Computed values

With r2SCAN meta-GGA, we obtain for In₄SbAs₃ (Pmm2) a net spin moment of 0.00 μB per atom.

With r2SCAN meta-GGA, we obtain for Pr₁₀Si₆O₂₀(CN₂)N₄ (P-1) a V/N of 13.8 Å^3/atom.

With r2SCAN meta-GGA, we obtain for RuGaAl (P4/nmm) a net spin moment of 0.00 μB per atom.

Calculations on Li₃Y₃P₄ (R-3m) with r2SCAN meta-GGA yield a V/N of 18.8 Å^3/atom.

With r2SCAN meta-GGA, we obtain for KV2HO2 (P-3m1) a net spin moment of 0.00 μB per atom.

Calculations on CaZrO₃ (R-3) with HSE06 hybrid DFT yield a calculated minimum vertical gap between the valence and conduction bands of 6.59 eV, a crystallographic density D_x of 4.37 g/cm3 and an E_hull (compound itself excluded from the hull) of 7 meV atom⁻¹. When CaZrO3 (perovskite type, Pnma) is measured, the density is 4.621 g/cm³ (X-ray cell volume).

Calculations on zabuyelite (Li₂CO₃) (C2/c) with r2SCAN0 yield a calculated band gap of 8.53 eV. In the lab, it shows an optical gap of 7.5 eV (roughly, between 7.1 and 7.6 eV by the onset's assumed shape, at 295 K, by reflection electron energy loss spectroscopy).

Calculations on YBe₂Si₂ (I4/mmm) (no spin) with r2SCAN meta-GGA yield an enthalpy of formation of -0.34 eV/atom.

Calculations on Ba₂Cu₂ThS₅ (C2/m) with r2SCAN meta-GGA yield a crystallographic density D_x of 5.49 g/cm3, an E_hull (compound itself excluded from the hull) of -48 meV atom⁻¹ and a cohesive energy (E_coh) of 5.06 eV/atom.

Calculations on BaThF₆ (P-6m2) with r2SCAN meta-GGA yield a V/N of 15.0 Å^3/atom.

With r2SCAN+rVV10, we obtain for WO₂I₂ (Pnma) a shear modulus of elasticity of 22 GPa and an E of 56 GPa.

Calculations on Rb₂CuCrCl₆ (Fm-3m) with DFT (PBE) yield an enthalpy of formation of -1.35 eV/atom.